| formula | symmetry | case | experiment | theory | remark | result |
|---|---|---|---|---|---|---|
| SnS | P63/mmc, #194 | - | - | DFT (LDA) | - | density of states within about 0.2 eV of the Fermi level 0.204 states/eV per atom; mean Fermi velocity 6.397 10⁵ m/s |
| Li6Ni | R-3m, #166 | - | - | DFT (LDA) | - | density of states within about 0.2 eV of the Fermi level 0.440 states/eV per atom |
| CdSr2BaSb2O | I4mm, #107 | - | - | DFT (LDA) | - | density of states within about 0.2 eV of the Fermi level 0.247 states/eV per atom |
| CuRhLa2B2N2 | P-4m2, #115 | - | - | TM | - | density of states within about 0.2 eV of the Fermi level 0.415 states/eV per atom |
| BaAgBr6 | R-3m | - | - | r²SCAN-L | - | density of states within about 0.2 eV of the Fermi level 0.402 states/eV per atom |
| FePdMn4 | Amm2, #38 | - | - | TASK | - | density of states within about 0.2 eV of the Fermi level 0.547 states/eV per atom; spin polarisation near the Fermi level -42.89 %; largest spin moment on one atom 3.636 μB |
| Ba2NiO2F2 | I4/mmm | - | - | AM05+U | doubtful: the run may have ended in a false, metastable or unconverged electronic or spin state | density of states within about 0.2 eV of the Fermi level 0.457 states/eV per atom; spin polarisation near the Fermi level -61.14 %; largest spin moment on one atom 0.822 μB |
| W7Nb | P4/mmm, #123 | - | - | DFT (PBEsol) | - | density of states within about 0.2 eV of the Fermi level 0.371 states/eV per atom |
| Sn2VS3Te2Se | Cm, #8 | at the lattice parameters of TaSn2S3Te2Se | - | DFT (LDA) | doubtful | density of states within about 0.2 eV of the Fermi level 0.552 states/eV per atom |
| Al4NAs3 | Pmm2, #25 | - | - | DFT (PBEsol) | - | density of states within about 0.2 eV of the Fermi level 0.046 states/eV per atom |
| Ti2NiLi5 | I4/mmm | - | - | r²SCAN+rVV10 | - | density of states within about 0.2 eV of the Fermi level 0.740 states/eV per atom |
| FeMnGe | Pmmn, #59 | - | - | optB88-vdW | - | density of states within about 0.2 eV of the Fermi level 0.591 states/eV per atom; spin polarisation near the Fermi level -43.01 %; largest spin moment on one atom 2.757 μB |
| CoVBaP2 | I-4m2, #119 | external pressure of 1.5 GPa | - | WC | - | density of states within about 0.2 eV of the Fermi level 0.893 states/eV per atom; spin polarisation near the Fermi level 36.01 %; largest spin moment on one atom 0.628 μB |
| Tl2PBi | I-42d | +3% shear strain between [001] and [110] | - | WC | - | density of states within about 0.2 eV of the Fermi level 0.141 states/eV per atom |
| CuCr2S4 | C2/m | - | - | DFT (PBEsol) | not the ground state | density of states within about 0.2 eV of the Fermi level 0.621 states/eV per atom; spin polarisation near the Fermi level 8.27 %; largest spin moment on one atom 1.053 μB; energy relative to the I41/amd structure 70.14 meV/atom |
| PbRuLaSi | P21/m, #11 | uniaxially strained by +2% along [010] | - | r²SCAN+SOC | - | density of states within about 0.2 eV of the Fermi level 0.373 states/eV per atom |
| MoVSnS6 | P3m1, #156 | - | - | r²SCAN+SOC | - | density of states within about 0.2 eV of the Fermi level 0.288 states/eV per atom; largest spin moment on one atom 1.294 μB; largest orbital moment on one atom, in size 0.018 μB |
| OsV3Hf2 | R-3m, #166 | - | - | SCAN | doubtful: the average over energy may be far from the value at the Fermi level itself, and can even change the other way | density of states within about 0.2 eV of the Fermi level 0.903 states/eV per atom |
| Ni4ZrSb | F-43m, #216 | (001) in-plane biaxial strain of -1.2% | - | hybrid DFT (HSE06) | - | density of states within about 0.2 eV of the Fermi level 0.118 states/eV per atom; spin polarisation near the Fermi level -7.14 %; largest spin moment on one atom 0.465 μB |
| HfNi2Si2 | I4/mmm | +1.5% uniaxial strain along [100] | - | DFT (LDA) | - | density of states within about 0.2 eV of the Fermi level 0.505 states/eV per atom |
| gamma′-AlNi3 | Pm-3m, #221 | - | ordered moment = 0.075 μB (cubic Cu3Au type (L1_2), for Ni, magnetisation) | AM05 | doubtful: the smearing may have much effect on the result | density of states within about 0.2 eV of the Fermi level 1.187 states/eV per atom; spin polarisation near the Fermi level -8.93 %; largest spin moment on one atom 0.077 μB |
| Ni2ZrGe | P63/mmc, #194 | - | - | SCAN | - | density of states within about 0.2 eV of the Fermi level 0.683 states/eV per atom |
| Ga2Mn | I4/mmm, #139 | - | - | DFT (LDA) | - | density of states within about 0.2 eV of the Fermi level 0.553 states/eV per atom; mean Fermi velocity 2.730 10⁵ m/s; spin polarisation near the Fermi level -60.65 %; largest spin moment on one atom 0.923 μB |
| Cr | Pm-3n, #223 | - | - | rSCAN | - | density of states within about 0.2 eV of the Fermi level 0.567 states/eV per atom |
| Mo3W2Nb4 | P-3m1, #164 | (0001) in-plane biaxial strain of +1% | - | mBEEF | - | density of states within about 0.2 eV of the Fermi level 0.569 states/eV per atom |
| Ni4BSi | P4/mmm | - | - | DFT (r2SCAN) | - | density of states within about 0.2 eV of the Fermi level 0.289 states/eV per atom |
| AuCr3 | Pm-3n, #223 | at the lattice parameters of V3Au | - | r²SCAN+rVV10 | - | density of states within about 0.2 eV of the Fermi level 0.490 states/eV per atom; largest spin moment on one atom 0.978 μB |
| ZrNbSiGe | Pmmm | +1% biaxial strain in the (100) plane, other dimensions held | - | optB88-vdW | - | density of states within about 0.2 eV of the Fermi level 0.580 states/eV per atom; mean Fermi velocity 5.280 10⁵ m/s |
| V7Ta | I4/mmm, #139 | external pressure of 4 GPa | - | hybrid DFT (HSE06) | - | density of states within about 0.2 eV of the Fermi level 1.232 states/eV per atom |
| SnZn7 | Fm-3m, #225 | - | - | OFR2 | - | density of states within about 0.2 eV of the Fermi level 0.298 states/eV per atom |
| B2 MgLa | Pm-3m | - | - | r²SCAN+SOC | - | density of states within about 0.2 eV of the Fermi level 1.021 states/eV per atom; mean Fermi velocity 3.433 10⁵ m/s |
| Ir2Mo5Ti | P-4m2, #115 | - | - | hybrid DFT (HSE06) | - | density of states within about 0.2 eV of the Fermi level 0.556 states/eV per atom |